Simulation summary

PaO2I [C2/m]; r²SCAN+rVV10; ρ 7.37 g/cm³; decomposition energy ΔEd (compound minus competing phases) 120 meV/atom; cohesive energy Ec 6.49 eV per atom
NH4P [P-1]; PBE+D3; ρ 1.29 g/cm³
Ti2CrC3 [Immm]; DFT-r2SCAN; net spin moment 0.00 μB per atom
NiTeSe [C2/m]; DFT-r2SCAN; mean atomic volume 20.9 Å³ per atom
Sc6Ni8Pt8Si7 [Fm-3m]; the learned potential PET-OMATPES, at its own relaxed structure and not DFT's; MLIP-relaxed volume 14.08 Å³ per atom; E_f (MLIP energies, MLIP-relaxed geometries) -0.904 eV per atom; MLIP energy above competing phases (MLIP-relaxed structures) 76 meV/atom
WNi3P2 [P21/m]; DFT-PBE; mean atomic volume 12.0 Å³ per atom
RbBaAuC4 [R3m]; DFT-r2SCAN; ρ 3.65 g/cm³; decomposition energy ΔEd (compound minus competing phases) 416 meV/atom; cohesive energy Ec 5.09 eV per atom
CsCu2I2Br [Cmcm]; DFT-HSE06; calculated direct gap Eg^dir 3.47 eV
GeO2 [I-43m]; DFT-PBE; net spin moment 0.00 μB per atom
Li7N2Cl [Imm2]; r²SCANh; calculated direct gap Eg^dir 3.14 eV; ρ 1.85 g/cm³
NdPtSb [F-43m]; DFT-PBE; E_f -1.15 eV per atom
LaGeTe [P4/nmm]; DFT-PBE; net spin moment 0.00 μB per atom
CaPt [Cmcm]; DFT-r2SCAN; ρ 8.57 g/cm³; decomposition energy ΔEd (compound minus competing phases) 33 meV/atom; cohesive energy Ec 4.82 eV per atom; density of states at the Fermi level 0.13 per eV per atom
BaCdV2O6 [Fm-3m]; DFT-r2SCAN; ρ 6.46 g/cm³; decomposition energy ΔEd (compound minus competing phases) 174 meV/atom; cohesive energy Ec 5.39 eV per atom; density of states at the Fermi level 0.32 per eV per atom
Cs4Ba3Mg10P10 [Immm]; LAK; mean atomic volume 27.2 Å³ per atom
Mn(SO4)(OH) [C2/c]; DFT-PBE; net spin moment 0.00 μB per atom
TmPtGe2 [Immm]; DFT-r2SCAN; ρ 11.19 g/cm³; decomposition energy ΔEd (compound minus competing phases) 34 meV/atom; density of states at the Fermi level 0.26 per eV per atom
Rb2LiDyBr6 [Fm-3m]; DFT-PBE; mean atomic volume 34.1 Å³ per atom [experiment: Rb2LiDyBr6 (I4/mmm): volume 32.70 Å³/atom (diffraction)]
Yb3InF [Pm-3m]; DFT-r2SCAN; net spin moment 0.00 μB per atom
Ag(IO3)2 [P21/c]; HSE06+D3; E_f -0.08 eV per atom
NaSiBO4 [Pc]; DFT-PBE; calculated direct gap Eg^dir 5.59 eV
ScRe [Pm-3m]; DFT-r2SCAN; net spin moment 0.00 μB per atom
HfOSe [P213]; DFT-PBE; ρ 9.12 g/cm³; decomposition energy ΔEd (compound minus competing phases) 66 meV/atom; cohesive energy Ec 6.39 eV per atom
CdCrO3(SO4) [P-1]; DFT-r2SCAN; E_f -1.56 eV per atom